Computed values

With CHGNet 0.3.0 (machine-learned potential), we obtain for Ti3NbN4 (I4/mmm) (+1% (110) biaxial strain) an atomic volume of 10 A^3/atom.
Calculations on NbMoS4 (P-6m2) (-1% uniaxial deformation along [11-20]) with GFN1-xTB (tight binding) yield an electronic density of states near the Fermi level (within about 0.2 eV) of 0.735 states/eV per atom, a strain energy per atom of 0.552 meV/atom and a tension-positive uniaxial stress of -1.202 GPa.
With r2SCAN+D4, we obtain for Al4SbPS3 (P-6m2) (pressure: 2 GPa) an atomic volume of 20 A^3/atom.
With PBE, we obtain for MnGe3S2Se2 (Imm2) (-3% (001) biaxial strain) a maximum local spin moment of 4.278 Bohr magnetons, a strain energy per atom of 20.70 meV/atom and a mean biaxial stress (tension positive) of -5.555 GPa.
Calculations on ordered Mg0.5Zn0.5Se (R3m) with PBEsol yield a compression modulus of 55 GPa.
With PBE, we obtain for wurtzite AlAs (P63mc) (under biaxial strain of +3% in the (0001) plane, other dimensions fixed) a strain energy per atom of 20.39 meV/atom and a mean biaxial stress (tension positive) of 4.401 GPa.
With PET-OMat-S (machine-learned potential), we obtain for a free-standing 2D crystal of TiMo3S6Se2 (ε_biax = +1% in plane) a strain energy per atom of 2.234 meV/atom and a mean in-plane 2D stress (positive = tensile) of 1.178 N/m.
With PET-OMat-S (machine-learned potential), we obtain for MnFe3 (R-3m) a GH of 81.71 GPa, an isotropic Young's modulus in the Voigt–Reuss–Hill (VRH) scheme of 211.3 GPa, a c11 of 300.9 GPa, a c12 of 114.6 GPa, a c13 of 98.25 GPa and a c33 of 306.9 GPa.
With PBEsol, we obtain for ordered Na0.75Li0.25Cl0.75I0.25 (R3m) (under biaxial strain of +2% in the (0001) plane, other dimensions fixed) an electron effective mass m* of 0.38 m_0.
With PET-OMAD-S (machine-learned potential), we obtain for BaCaTi2O6 (Fm-3m) (+2% biaxial strain in the (110) plane) a lowest optical-branch frequency at the BZ center (negative for an imaginary mode) of -209.9 1/cm.
With r2SCAN, we obtain for Sn2GeSi7 (Imm2) (+4.5% shear strain between [001] and [100]) a strain energy per atom of 9.163 meV/atom and a shear stress component of 2.851 GPa.
With rigid-ion Morse (force field), we obtain for Mg2Zn5O7 (R3m) (+0.5% biaxial strain in the (10-10) plane) an atomic volume of 12 A^3/atom.
With WC, we obtain for CdSn5O6 (Cm) a calculated band gap of 0.5 eV.
Calculations on In3P2As (Cm) (-1% (001) biaxial strain) with GFN1-xTB (tight binding) yield an atomic volume of 27 A^3/atom.
With PBE+D3(BJ), we obtain for GaVS2Se2 (P-6m2) a formation energy of -0.4 eV atom⁻¹.
Calculations on Co2NiSn6 (P-3m1) with SevenNet-0 (machine-learned potential) yield a formation energy of -0.1 eV atom⁻¹.
With revTPSS, we obtain for Mg3BiPAs2 (P-6m2) (remark: doubtful: it includes the strain energy of another functional's geometry) a formation energy of -0.2 eV atom⁻¹.
Calculations on kotulskite (PdTe) with r2SCAN yield an atomic volume of 22 A^3/atom. Measurements on it find a volume of 21.17 Å³/atom (diffraction).
Calculations on GaP with WC yield an atomic volume of 20 A^3/atom. In experiments on it, the volume is 20.24 Å³/atom (diffraction).
With r2SCAN, we obtain for a free-standing 2D crystal of In6Se5S (uniaxial strain εxx = +1%, x ∥ shortest lattice vector) an E_vac − E_CBM of 4.4 eV.
With HSE06@PBE, we obtain for a sheet of ZnSnBr6 a calculated lowest direct band-gap energy E_dir of 3.244 eV.
Calculations on ordered W0.75Mo0.25 (R-3m) with PBEsol yield a crystal density of 17.19 g/cm^3, a mean nearest-neighbor separation of 2.727 angstrom, a lattice parameter a of 8.902 angstrom, a lattice constant c of 2.734 angstrom and a ⟨d⟩ from the Mo site to its 8 NNs of 2.728 angstrom.
Calculations on AlN with rSCAN yield an atomic volume of 10 A^3/atom. Experiment gives AlN (P63mc) a volume of 10.43 Å³/atom (diffraction).
Calculations on In6As2PSb3 (P31m) with r2SCAN yield a formation energy of -0.3 eV atom⁻¹.
Calculations on ordered Sc0.6Al0.2Ga0.2N (Imm2) (+0.75% (010) biaxial strain) with PBE yield a lattice parameter a of 3.114 angstrom, a b-axis lattice constant of 4.434 angstrom, a lattice constant c of 15.46 angstrom, a crystal density of 4.693 g/cm^3, a mean nearest-neighbor separation of 2.156 angstrom and a min. Ga–1NN distance of 2.113 angstrom.
With SevenNet-0+D3(BJ) (machine-learned potential), we obtain for KCdSb (P4/nmm) (-1.5% uniaxial deformation along [110]) an atomic volume of 31 A^3/atom.
Calculations on ordered Sc0.5Al0.5N (Cm) (+3% uniaxial deformation along [001]) with PW91 (remark: doubtful) yield a hole conductivity effective mass (directional harmonic mean) of 2.629 m_0.
With MACE-MPA-0 (machine-learned potential), we obtain for ordered CdSn0.5Ge0.5O3 (R3) a formation energy of -1.5 eV atom⁻¹.
With HSE06@PBE, we obtain for K5AgS3 (P-62m) (under biaxial strain of +3% in the (0001) plane, other dimensions fixed) a calculated band gap of 2.0 eV.
With PBE, we obtain for ordered Ta0.5Nb0.5N (Imm2) an electron effective mass m* of 0.46 m_0.
Calculations on AgInSn (P3m1) with PET-OMat-S (machine-learned potential) yield an atomic volume of 24 A^3/atom.
With PBE, we obtain for ScCo6AsP3 (P-6m2) an electronic density of states near the Fermi level (within about 0.4 eV) of 0.695 states/eV per atom.